DFT results

DFT-r2SCAN gives AsTiZr (space group I4/mmm) (external pressure of 15 GPa) a volume of 16.2 Å³/atom.

HSEsol gives NaLiCdO2 (space group C2/m) (+2.25% biaxial strain in the (001) plane) a volume of 13.0 Å³/atom.

DFT-PBEsol gives L12 FePd3 (space group Pm-3m) (+1.5% (110) biaxial strain) a volume of 14.3 Å³/atom.

SG4 predicts that SrCaLa2Au (space group P4/mmm) has a volume of 39.9 Å³/atom.

PET-MAD-S 1.6+D3(BJ) (machine-learned potential) predicts that MgAl2Se2S2 (space group P2) has a volume of 23.1 Å³/atom.

HSE06+D3(BJ) gives Pt2S3Se3Ta (space group P3m1) (-0.8% uniaxial deformation along [1-100]) a volume of 18.9 Å³/atom.

DFT-r2SCAN gives SnSi8C (space group R3m) a volume of 19.4 Å³/atom.

PBEsol+D3 gives ordered Zn2Se0.5S0.5Po (space group I-4) a volume of 25.2 Å³/atom.

PET-OMat-S (machine-learned potential) predicts that AgF6Rb (space group R-3m) (external pressure of 1.5 GPa) has a volume of 16.2 Å³/atom.

DFT-r2SCAN gives ordered InP0.4As0.6 (space group Cm) (external pressure of 6 GPa) a volume of 25.2 Å³/atom.

DFT-PBEsol predicts that ordered Ga0.5Al0.5BP2 (space group Pm) (-0.8% (100) biaxial strain) has a volume of 15.5 Å³/atom.

PBEsol+D3(BJ) gives Li3Na3Po2Te (space group Imm2) (+0.75% uniaxial deformation along [001]) a volume of 27.4 Å³/atom.

LAK predicts that ilmenite-type GeO3Zn has a volume of 10.2 Å³/atom.

DFT-HSE06 predicts that Cl6CsNa2Y (space group R3) has a volume of 30.4 Å³/atom.

MACE-MPA-0 (machine-learned potential) predicts that Mg2O4Pt (space group Pbam) has a volume of 10.5 Å³/atom.

DFT-r2SCAN gives CSi7 (space group Cm) a volume of 17.3 Å³/atom.

DFT-PBEsol predicts that chalcopyrite N2SiZn has a volume of 10.2 Å³/atom.

r2SCAN+D3(BJ) gives AgF6Rb2Rh (space group Fm-3m) a volume of 16.1 Å³/atom.

OFR2 predicts that ordered PtSe0.5S0.5 (space group Fmmm) (-2.25% uniaxial deformation along [100]) has a volume of 19.7 Å³/atom.

PET-OMat-S (machine-learned potential) gives ordered Ta2W0.5Mo0.5 (space group Amm2) a volume of 17.4 Å³/atom.

r2SCANh gives CuAgGeS2Te (space group Cm) (+1.5% biaxial strain in the (010) plane) a volume of 23.4 Å³/atom.

DFT-PBEsol gives palladinite (OPd) (+3% uniaxial deformation along [001]) a volume of 12.4 Å³/atom. When unstrained OPd (P42/mmc) is measured, the volume is 12.23 Å³/atom (diffraction).

DFT-r2SCAN predicts that AlBGaP3 (space group P3m1) (+1.5% (0001) biaxial strain) has a volume of 17.9 Å³/atom.

SevenNet-0 (machine-learned potential) gives Ba2CuPt (space group R3m) a volume of 37.0 Å³/atom.

DFT-PBEsol predicts that Sn3Ge5 (space group Cm) (+2% biaxial strain in the (001) plane) has a volume of 27.8 Å³/atom.

DFT (LDA) predicts that Al2MgO4 spinel (-1% uniaxial deformation along [110]) has a volume of 9.2 Å³/atom. Measurements on unstrained Al2MgO4 (Fd-3m) find a volume of 9.87 Å³/atom (diffraction).

AM05 gives CuIrRuW (space group Pmmm) a volume of 13.5 Å³/atom.

DFT-r2SCAN predicts that AlCu2Ti (space group Fm-3m) (-1.6% (001) biaxial strain) has a volume of 13.2 Å³/atom. Measurements on unstrained AlCu2Ti (Fm-3m) find a volume of 13.66 Å³/atom (diffraction).

DFT-r2SCAN gives PdCuSi2 (space group P4/mmm) a volume of 13.4 Å³/atom.

rVV10 gives CS2 (space group R-3c) (external pressure of 2 GPa) a volume of 21.7 Å³/atom.

r2SCAN-L predicts that ordered Sc0.6Al0.4N (space group R-3m) has a volume of 10.1 Å³/atom.

DFT-HSE06 gives NiAs-type CuSn (space group P6_3/mmc) (+2% (0001) biaxial strain) a volume of 19.5 Å³/atom. Experiment gives unstrained CuSn (P63/mmc) a volume of 19.33 Å³/atom (diffraction).